Computed values

According to r2SCAN+SOC, Sn2PbSi [P21/m] (remark: doubtful: it includes the strain energy of another functional's geometry) has a formation enthalpy of 0.18 eV/atom.

According to MACE-MPA-0 (machine-learned potential), Br3Mg2PSn [P4/mmm] has a formation enthalpy of -0.87 eV/atom.

At the LAK level, SnSi5C3Ge3 [Pm] (remark: doubtful: it includes the strain energy of another functional's geometry) shows a formation enthalpy of 0.37 eV/atom.

According to PET-OMat-S (machine-learned potential), ordered InSb0.25As0.25P0.5 [P-42m] has a formation enthalpy of -0.17 eV/atom.

According to GGA-PBE, BaLa2O6Zr [P21/c] (remark: doubtful: it includes the strain energy of another functional's geometry) has a formation enthalpy of -3.21 eV/atom.

At the GGA-PBEsol level, GeHfO8Zr2 [P2/m] shows a formation enthalpy of -3.06 eV/atom.

According to GGA-PBEsol, PtFeNi6 [Fm-3m] has a formation enthalpy of -0.06 eV/atom.

According to GGA-PBEsol, AsNb3P5Ta3 [Cm] has a formation enthalpy of -0.99 eV/atom.

At the SevenNet-0 (machine-learned potential) level, NiAs-type palladium monoantimonide shows a formation enthalpy of -0.45 eV/atom.

At the WC level, Li3In [Fm-3m] (remark: doubtful: it includes the strain energy of another functional's geometry) shows a formation enthalpy of -0.26 eV/atom.

At the SevenNet-0 (machine-learned potential) level, AlBCO [P3m1] (remark: doubtful: it includes the strain energy of another functional's geometry) shows a formation enthalpy of -1.13 eV/atom.

According to GGA-PBE, ordered Zn0.5Cd0.5SnO3 [Cm] has a formation enthalpy of -1.45 eV/atom.

According to r2SCAN+D3(BJ), LiTaZr [P63/mmc] has a formation enthalpy of 0.39 eV/atom.

At the GGA-PBEsol level, Co3Ir [Pm-3m] shows a formation enthalpy of 0.05 eV/atom.

At the PET-OMAD-S (machine-learned potential) level, HfTiN [Cmmm] shows a formation enthalpy of -1.43 eV/atom.

At the GGA-PBE level, ordered Mg0.5Zn0.5O [P3m1] shows a formation enthalpy of -2.03 eV/atom.

At the MACE-MPA-0 (machine-learned potential) level, AsLa4N3 [Pm-3m] shows a formation enthalpy of -1.12 eV/atom.

According to GGA-PBEsol, Si2GeSn [P3m1] has a formation enthalpy of 0.11 eV/atom.

According to r2SCAN+rVV10, HfSe6Zr2 [P-31m] (remark: doubtful: it includes the strain energy of another functional's geometry) has a formation enthalpy of -1.56 eV/atom.

Experiment gives CrP (Pnma) a formation enthalpy of -124.2 kJ/mol (298.15 K, chemical vapour transport equilibria). At the GGA-PBE level, MnP-type chromium(III) phosphide (remark: doubtful: it includes the strain energy of another functional's geometry) shows a formation enthalpy of -0.54 eV/atom.

According to RPBE, SnZn3 [Pmmn] (remark: doubtful: it includes the strain energy of another functional's geometry) has a formation enthalpy of 0.09 eV/atom.

According to RPBE, MoTaW14 [I-42m] (remark: doubtful: it includes the strain energy of another functional's geometry) has a formation enthalpy of 0.08 eV/atom.

According to MACE-MPA-0 (machine-learned potential), Ta3Se4 [C2/m] has a formation enthalpy of -0.65 eV/atom.

According to PBE+D3(BJ), BiMg3 [Pm-3m] (remark: doubtful: it includes the strain energy of another functional's geometry) has a formation enthalpy of -0.10 eV/atom.